DFT results

Crystal; Space group; System; measured; Method; Remark; Result
V₂ZrHfSi₄; Pmm2; -; -; GGA-PBEsol; -; volume per atom 15 Å^3/atom
chalcopyrite GaCuSe₂; I4̄2d; -; volume 21.76 Å³/atom (293 K, diffraction); PBE+D3(BJ); -; volume per atom 22 Å^3/atom
YPb3; Pm-3m; -; -; GGA-PBEsol; -; "DOS near EF (about ±0.2 eV) 0.589 states/eV per atom; mean Fermi velocity ⟨vF⟩ 6.485 10⁵ m/s; G_VRH 12.27 GPa; Young's modulus (Voigt–Reuss–Hill average) 34.32 GPa; C11 62.76 GPa; C12 53.51 GPa"
BiPtY; F4̄3m; -; -; GGA-PBEsol; without LO-TO splitting; highest Γ-point phonon frequency 164 cm⁻¹
Pt₂MoNb; Pm; -2% biaxial strain in the (001) plane; -; r²SCAN; -; "DOS near EF (about ±0.2 eV) 0.754 states/eV per atom; strain energy 12.99 meV per atom; mean biaxial stress (tension positive) -4.028 GPa"
AlFe₂Mo; I4/mmm; -4.5% biaxial strain in the (001) plane; -; GGA-PBE; doubtful; DOS near EF (about ±0.4 eV) 0.908 states/eV per atom
PtFe₂Ru; P4/mmm; -; -; PET-OMat-S (machine-learned potential); -; volume per atom 13 Å^3/atom
CdMgS₂; P3m1; -; -; PET-OMAD-S (machine-learned potential); -; volume per atom 24 Å^3/atom
hematite (Fe₂O₃); -; -; ordered moment 5 μB (α, corundum, for Fe, approximate, neutron diffraction); TPSS; doubtful: the run may have ended in a false, metastable or unconverged electronic or spin state; "hole effective mass (harmonic mean over directions) 1.400 m₀; largest on-site spin moment 3.617 μ_B"
tetragonal InLiO₂; -; +2% uniaxial strain along [001], other dimensions held; -; GGA-PBE; -; lowest optical phonon frequency at Γ (imaginary shown as negative) 96.96 cm⁻¹
Mn2OTe; R-3m; -; -; SCAN; doubtful: it includes the strain energy of another functional's geometry; formation enthalpy -0.8 eV/atom
AgAlTe2; P-3m1; +3% biaxial strain in the (0001) plane; unstrained AgAlTe2 (I-42d): volume 29.31 Å³/atom (diffraction); PW91; -; volume per atom 26 Å^3/atom
NiCo₃Ru; R3m; -; -; GGA-PBEsol; -; magnetic moment 1.0 μB/atom
C15 LaNi2; Fd-3m; +1.5% biaxial strain in the (111) plane; -; MACE-MPA-0 (machine-learned potential); without LO-TO splitting; highest Γ-point phonon frequency 190 cm⁻¹
zinc-blende SiGe; -; -1% uniaxial strain along [111]; -; Tersoff (force field); -; volume per atom 21 Å^3/atom
Cu₆PtRh; P6̄m2; -; -; GGA-PBE; -; "cell parameter a 5.279 Å; unit-cell edge length c 4.273 Å; volumetric mass density 10.94 g/cm^3; nearest-neighbor distance averaged over all atoms 2.608 Å; shortest center-to-vertex distance in the Cu coordination polyhedron 2.586 Å; first-shell Cu bond distance (max.) 2.693 Å"
NbTaAsP; Imm2; -2.4% biaxial strain in the (010) plane; -; PW91; -; DOS near EF (about ±0.2 eV) 0.141 states/eV per atom
Re₂Se₃Te; P3m1; -; -; r2SCAN+rVV10; -; DOS near EF (about ±0.2 eV) 0.862 states/eV per atom
HgMg₅S₃Te₃; P3m1; -; -; r²SCAN; -; volume per atom 28 Å^3/atom
PbK₄I₆; Pbam; +3% uniaxial strain along [001]; -; GGA-PBEsol; -; "cell parameter a 9.874 Å; lattice constant b 19.74 Å; unit-cell edge length c 4.645 Å; volumetric mass density 4.127 g/cm^3; nearest-neighbor distance averaged over all atoms 3.355 Å; shortest center-to-vertex distance in the Pb coordination polyhedron 3.214 Å"
SnMoSe₄; P6̄m2; -; -; DFT-LDA; -; DOS near EF (about ±0.2 eV) 0.336 states/eV per atom
PbGe2Si7; R3m; -; -; PET-OMat-S (machine-learned potential); -; formation enthalpy 0.2 eV/atom
Na₂HCl; R3̄m; -0.5% biaxial strain in the (10-10) plane; -; PBEsol+D3(BJ); without LO-TO splitting; highest Γ-point phonon frequency 710 cm⁻¹
CdGe₂Br₆; P3̄m1; -; -; rVV10; -; "volumetric mass density 4.558 g/cm^3; nearest-neighbor distance averaged over all atoms 2.851 Å; cell parameter a 4.054 Å; unit-cell edge length c 18.87 Å; Br-site bond length averaged over the 3 nearest neighbours 2.851 Å"